Simulation summary

calcium iron cobalt boride Ca2FeCoB2 [No. 115] by r2SCAN+rVV10 (remark: the magnetic order is undecided) => net magnetic moment 0.00 μB/atom
strontium manganese oxide Sr4Mn4O11 [No. 38] by r2SCAN+U => calculated least direct gap 2.22 eV
potassium silver gold selenide KAgAu2Se2 [No. 12] by HSE06 => calculated least direct gap 2.16 eV, density 6.27 g/cm³, energy above competing phases 12 meV/atom
rubidium zinc nickel fluoride RbZnNiF6 [No. 74] by r2SCAN+U => calculated least direct gap 1.17 eV
Ga3Al3O6N2 [No. 166] by r²SCAN => bulk modulus 222 GPa
bismuth arsenide BiAs3 [No. 166] by r2SCAN+rVV10 => formation energy 0.01 eV/atom
copper manganese telluride Cu4MnTe4 [No. 121] by r²SCAN => calculated band gap 0.00 eV
manganese rhenium oxide Mn3ReO6 [No. 14] by r2SCAN+U => calculated band gap 0.41 eV
CoO(OH) [R3m] by PBEsol => volume 7.5 Å³/atom; vs measured: CoO(OH) (P63/mmc): volume = 7.77 Å³/atom (diffraction)
barium lanthanum osmium oxide Ba2LaOsO6 [No. 148] by PBE0 => largest atomic moment 1.44 μB, magnetisation 0.00 T, lead of parallel spins over the best other order -30 meV per magnetic atom
NbSiS2Br6 [No. 2] by r2SCAN+D4 => volume 31.1 Å³/atom
CaZnNH [No. 156] by HSE06 => calculated least direct gap 2.98 eV